{"compound": "w-aluminium nitride", "method": "r2SCAN+D3(BJ)", "mean atomic volume [Å³/atom]": 10.3, "experiment": "volume = 10.43 Å³/atom (diffraction)"}